Computed values

When ScInGa$_2$O$_6$ [R3] is calculated with HSEsol, the calculated energy gap is 4.12 eV.

We ran HSE06 hybrid DFT on Ba$_2$ZrSnO$_6$ [P4/mmm] and found that its calculated energy gap is 3.54 eV. Measurements on BaZr0.5Sn0.5O3 (alloy, Pm-3m) find a band gap of 4.2 eV (UV-vis diffuse reflectance at room temperature).

We ran HSE06@PBE on PbGeO3 [C2/m] and found that its calculated energy gap is 1.98 eV. When PbGeO3 (phase not stated) is measured, the optical gap is 3.94 eV (powder, nanostructure, flower-like microstructures of nanorods 100-300 nm wide, optical absorption edge).

When a (11-20) film of MgAl (about 9 Å thick ({110} on the underlying cubic axes), with Zn for the outermost Mg) is calculated with DFT-LDA, the calculated energy gap is 0.00 eV.

We ran DFT (PBE) on the (110) surface of tetra-auricupride (AuCu) (10.1 Å film) and found that its calculated energy gap is 0.00 eV.

When the (010) surface of Ti9Se2 [Pbam] (15.3 Å film) is calculated with DFT (PBEsol), the calculated energy gap is 0.00 eV.

When SiO2 [Pna21] is calculated with DFT (PBEsol), the calculated energy gap is 5.69 eV. In the lab, SiO2 (quartz, P3121) shows a band gap of 9.0 eV (approximate).

When the (010) surface of Ge2Sb2Te5 [Cm] (6.0 Å film) is calculated with HSE06 hybrid DFT, the calculated energy gap is 1.04 eV. In experiments on bulk Ge2Sb2Te5 (amorphous), the optical gap is 0.7 eV (approximate).

When a thin film exposing the (101) face of BaMn$_2$P$_2$ (about 11 Å thick, with As for the outermost P) is calculated with r2SCAN meta-GGA, the calculated energy gap is 0.00 eV.

When the (100) surface of PdNiGaAs [Pmn21] (5.2 Å film) is calculated with r2SCAN+rVV10, the calculated energy gap is 0.00 eV.

When the (010) surface of Sr2PbO4-type Cd$_2$SnO$_4$ (15.2 Å film) is calculated with DFT (PBE), the calculated energy gap is 0.50 eV.

We ran DFT (PBE) on the (11-20) surface of HfZrRu$_2$Sb$_2$ [R3m] (4.4 Å film) and found that its calculated energy gap is 0.00 eV.